We ran DFT-PBEsol on tetragonal FePd<sub>6</sub>Au (P4/mmm) (constrained to the FePd<sub>6</sub>Ni lattice) and found that its density of states within about 0.2 eV of the Fermi level is 0.931 states/eV per atom, its spin polarisation near the Fermi level is -24.05 % and its largest spin moment on one atom is 3.256 μB. When Ti6PdSn (R-3) is calculated with optB88-vdW, the density of states within about 0.4 eV of the Fermi level is 1.267 states/eV per atom. When tetragonal ordered SrZn<sub>2</sub>Ge<sub>0.5</sub>Si<sub>1.5</sub> (P-4m2) is calculated with sX-LDA, the density of states within about 0.2 eV of the Fermi level is 0.173 states/eV per atom. When tetragonal Cs<sub>2</sub>MnCl<sub>5</sub>Br (I4mm) (UUD spin structure) is calculated with DFT-PBEsol, the largest spin moment on one atom is 2.856 μB and the energy relative to the parallel start is -2.876 meV per Mn atom. When tetragonal Mo<sub>2</sub>Ir<sub>3</sub>Zn (P4/mmm) is calculated with MACE-MPA-0 (machine-learned potential), the bulk modulus is 275 GPa. When tetragonal RuAl<sub>2</sub> (I4/mmm) is calculated with DFT-r2SCAN, the volume is 14 Å³/atom. We ran DFT-HSE06 on tetragonal HfWAg (P4/nmm) (remark: without LO-TO splitting) and found that its highest zone-center phonon is 218 cm-1. We ran DFT-r2SCAN on Mg5Ag3 (Cmmm) and found that its lattice constant a is 6.743 Å, its lattice constant b is 9.450 Å, its lattice constant c is 4.706 Å, its density is 4.930 g/cm³ and its mean distance to the nearest neighbour is 2.859 Å. When cubic Cr<sub>2</sub>Ru (Fd-3m) is calculated with PBEsol+DMFT, the largest lasting moment of a d shell in the paramagnet is 0.129 μB, the largest instantaneous moment of a d shell is 1.925 μB and the mass enhancement of the quasiparticles is 1.236. We ran DFT (LDA) on chalcopyrite CuGaTe<sub>2</sub> (I-42d) and found that its calculated band gap is 0.4 eV. In experiments on it, the band gap is 1.24 eV (chalcopyrite, direct). We ran PET-MAD-S 1.6 (machine-learned potential) on orthorhombic MoB and found that its volume is 10 Å³/atom. When MoB (I41/amd) is measured, the volume is 10.23 Å³/atom (diffraction). When rhombohedral Mn<sub>6</sub>NO (R-3) is calculated with DFT-PBEsol (remark: not the ground state; doubtful), the bulk modulus is 297 GPa. We ran DFT-HSE06 on triclinic Cd<sub>2</sub>Sn<sub>2</sub>HgTe<sub>5</sub> (P-1) (P-1 configuration, 44% heteroatomic pairs) (remark: doubtful: it includes the strain energy of another functional's geometry) and found that its energy relative to the C2/m order is -1.208 meV/atom. We ran DFT-PBEsol on tetragonal BaCdPt (P4/nmm) and found that its density of states within about 0.2 eV of the Fermi level is 0.332 states/eV per atom. When CsGeBiBr6 (P312) is calculated with PET-OMAD-S (machine-learned potential), the volume is 41 Å³/atom. When tetragonal Co<sub>5</sub>AlCu (I4mm) is calculated with DFT-r2SCAN (remark: doubtful: it includes the strain energy of another functional's geometry), the formation energy is 0.0 eV/atom.